{"compound": "Ba3BVO7", "space_group": "P6_3mc", "method": "r2SCAN", "net magnetic moment μ [μB/atom]": 0.0}
{"compound": "nickel oxide (NiO)", "space_group": "P6_3/mmc", "method": "PBE", "net magnetic moment μ [μB/atom]": 0.0}
{"compound": "A-type gadolinium oxide", "system": "(0001) in-plane biaxial strain of -0.5%", "method": "LDA (VWN)", "net magnetic moment μ [μB/atom]": 2.8}
{"compound": "bcc iron", "space_group": "Im-3m", "experiment": "saturation moment per atom = 2.22 μB (magnetization)", "method": "LDA", "net magnetic moment μ [μB/atom]": 2.2}